DFT results

| Formula | Space group | Case | Functional | Remark | Result | expt. |
|---|---|---|---|---|---|---|
| Fe2O3 | Pmma, no. 51 | - | r2SCAN+U | - | V/N 11 A^3/atom | Fe2O3 (R-3c): volume = 10.06 Å³/atom (diffraction) |
| K14AgBiO4(PO4)4 | P1, no. 1 | - | r2SCAN | - | magnetic moment 0.0 μB/atom | - |
| LaVAl2 | C2/m, no. 12 | - | r2SCAN | - | magnetic moment 0.0 μB/atom | - |
| Y2Si | I4/mmm, no. 139 | - | r2SCAN | the magnetic order is undecided | magnetic moment 0.1 μB/atom | - |
| ZnSc2CrO6 | R3, no. 146 | - | r2SCAN+U | - | volumetric mass density 4.69 g/cm³; formation energy ΔEcp relative to the most competing phases 107 meV per atom | - |
| HfFeCu2 | R3m | - | r2SCAN | - | magnetic moment 0.3 μB/atom | - |
| CdGaAlSnP4 | I-4, no. 82 | - | r2SCAN | - | volumetric mass density 4.13 g/cm³; formation energy ΔEcp relative to the most competing phases 16 meV per atom; cohesive energy Ec 3.43 eV atom⁻¹ | - |
| Cu2FeSc3O7 | R3m, no. 160 | - | r2SCAN+U | - | modulus of rigidity 50 GPa; modulus of elasticity in tension 137 GPa | - |
| Bi2SnS5 | Pmn2_1, no. 31 | - | r2SCAN+rVV10 | - | volumetric mass density 5.63 g/cm³; formation energy ΔEcp relative to the most competing phases 46 meV per atom; cohesive energy Ec 3.43 eV atom⁻¹ | - |
| HfAl3Si | Immm, no. 71 | - | r2SCAN | - | V/N 17 A^3/atom | - |
| WRh | Pmma | no spin | r2SCAN | - | V/N 15 A^3/atom | - |
| SrRu3Sb3 | P6_3/m, no. 176 | - | r2SCAN | - | ΔEf -0.4 eV atom⁻¹ | - |
| NaZnAsO4(11-20) surface | P6_3, no. 173 | - | r2SCAN | - | surface formation energy 0.8 J m-2 | - |
| Au2TaSbO6 | C2/m, no. 12 | - | SCAN | - | volumetric mass density 8.94 g/cm³ | - |
| Sn3As8 | I213 | - | HSE06 | - | calculated minimum direct energy gap 2.41 eV; calculated E_gap with SO coupling 2.27 eV | - |
| CaIrO4 | P2/c, no. 13 | - | r2SCAN | - | ΔEf -1.6 eV atom⁻¹ | - |